Within r2SCAN+SOC, AuPd₅ [C2/m] is found to have a volume of 15.3 Å³/atom.
WCo₂Si₂ [Fmmm] was studied in r2SCAN+rVV10, where its volume equals 12.0 Å³/atom.
Within r2SCAN+rVV10, CrAgP₂S₆ [P2/c] (remark: not the ground state) is found to have a volume of 20.4 Å³/atom. When it is measured, the volume is 20.25 Å³/atom (293 K, diffraction).
Within r²SCAN, CdAg₂GeS₂Se₂ [Fmm2] is found to have a volume of 24.7 Å³/atom.
ZnCaSbH [R3m] was studied in BLYP+D3(BJ), where its volume equals 20.2 Å³/atom.
Within MACE-MPA-0 (machine-learned potential), NiPd₂Ge₄ [C2/m] is found to have a volume of 16.7 Å³/atom.
NbPd8 [I4/mmm] was studied in r²SCAN, where its volume equals 15.1 Å³/atom.
Zn₂AgSc₄Mg [R3̄m] was studied in GGA-PBEsol, where its volume equals 19.3 Å³/atom.
Cu₄Sr₄SOSe₂F₄ [I4mm] was studied in SevenNet-l3i5 (machine-learned potential), where its volume equals 17.2 Å³/atom.
Within r²SCAN, Al₃PtRu₄Ti₂ [R3m] is found to have a volume of 13.9 Å³/atom.
Within r²SCAN, InK₄Br₄Cl [I4/m] is found to have a volume of 35.2 Å³/atom.
Within SevenNet-l3i5 (machine-learned potential), Co₃CsO₆ [C2/m] is found to have a volume of 14.7 Å³/atom.
Within r²SCAN, Sc₅Sb₄S [Immm] is found to have a volume of 24.0 Å³/atom.
Within GGA-PBEsol, PtPdCaGe₂ [I4̄m2] is found to have a volume of 18.5 Å³/atom.
Within GGA-PBEsol, C54 TiSi2 [Fddd] is found to have a volume of 13.8 Å³/atom. In experiments on it, the volume is 14.14 Å³/atom (diffraction).
HgK₂GeSe₄ [I4̄2m] was studied in GGA-PBEsol, where its volume equals 27.0 Å³/atom.
Within MACE-MPA-0 (machine-learned potential), WO₃ [R3̄c] is found to have a volume of 14.2 Å³/atom. In the lab, WO3 (P21/c) shows a volume of 13.24 Å³/atom (diffraction).
Within HSE06+D3, Bi₂Sb₂Se₃Te₃ [P2/m] is found to have a volume of 30.7 Å³/atom.
Within PET-OMAD-S (machine-learned potential), SnHgAg₂S₂Te₂ [Fmm2] is found to have a volume of 28.2 Å³/atom.
AlIn₃As₄ [P3m1] was studied in r2SCAN+rVV10, where its volume equals 26.7 Å³/atom.
delta-TiH2 [Fm-3m] was studied in GGA-PBEsol, where its volume equals 7.0 Å³/atom. As measured, TiH2 (Fm-3m) has a volume of 7.25 Å³/atom (diffraction).
Co₅Ba₂Ge₄ [C2/m] was studied in PET-OMat-S (machine-learned potential), where its volume equals 19.3 Å³/atom.
WTaAs3 [C2/m] was studied in r²SCAN, where its volume equals 18.3 Å³/atom.
AgCu4 [I4/mmm] was studied in r²SCAN, where its volume equals 12.7 Å³/atom.